Computed values

According to r2SCAN meta-GGA, Ta₃W₂C₅ [Immm] has an average volume per atom of 11 Å³ per atom. At the MACE-MPA-0+D3(BJ) (machine-learned potential) level, GaAl₂Te₃ [C2/m] shows an average volume per atom of 31 Å³ per atom. At the PET-MAD-S 1.6 (machine-learned potential) level, NbRhP [Pnma] shows an average volume per atom of 14 Å³ per atom. According to r2SCAN meta-GGA, Ta₂MoCrN₄ [P6̄m2] has an average volume per atom of 10 Å³ per atom. At the DFT (PBEsol) level, ScNbAs [Fmmm] shows an average volume per atom of 18 Å³ per atom. According to DFT (PBEsol), L21 TiPd₂Sn has an average volume per atom of 16 Å³ per atom. According to DFT (PBEsol), SrRhGa [P4/nmm] has an average volume per atom of 23 Å³ per atom. According to r2SCAN meta-GGA, LaHfAu2Ga2 [P-6m2] has an average volume per atom of 21 Å³ per atom. At the PET-OMat-S (machine-learned potential) level, Mg7HgS2Te6 [Pm] shows an average volume per atom of 32 Å³ per atom. According to r²SCAN+rVV10, CdI2-type silicon(IV) sulfide has an average volume per atom of 18 Å³ per atom. Experimentally, SiS2 (I-42d) has a volume of 21.34 Å³/atom (diffraction). According to MACE-MPA-0 (machine-learned potential), Mg₃AgCu₂ [P4/mmm] has an average volume per atom of 17 Å³ per atom. At the DFT (PBEsol) level, Ca₄Ru₂CoIrSn₈ [Cm] shows an average volume per atom of 21 Å³ per atom. At the r2SCAN meta-GGA level, CaYSeS [R3m] shows an average volume per atom of 23 Å³ per atom. According to BEEF-vdW, HfLi₂Au₂Hg [Cm] has an average volume per atom of 19 Å³ per atom. At the DFT-LDA level, Na₂CdBrCl₃ [Amm2] shows an average volume per atom of 24 Å³ per atom. At the DFT (PBEsol) level, SrAlNbO₅ [C2/c] shows an average volume per atom of 13 Å³ per atom. At the r2SCAN meta-GGA level, Cs₂ThBr₆ [Fm3̄m] shows an average volume per atom of 40 Å³ per atom. At the OFR2 level, CrRu₃Al₂ [Cmmm] shows an average volume per atom of 13 Å³ per atom. At the DFT (PBEsol) level, YHfCu4 [P4/mmm] shows an average volume per atom of 16 Å³ per atom. At the DFT (PBEsol) level, MgZr₂N [R3m] shows an average volume per atom of 18 Å³ per atom. At the DFT (PBEsol) level, Y₂Co₂IrRh [C2/m] (remark: not the ground state) shows an average volume per atom of 16 Å³ per atom. According to DFT (PBEsol), Cu4Bi4Hf2O8SeS3 [Amm2] has an average volume per atom of 14 Å³ per atom. According to r2SCAN meta-GGA, ordered SrBiO₂Br₀.₅Cl₀.₅ [Pm] has an average volume per atom of 23 Å³ per atom. At the HSE06 hybrid DFT level, KHI₂ [I4/mcm] shows an average volume per atom of 36 Å³ per atom.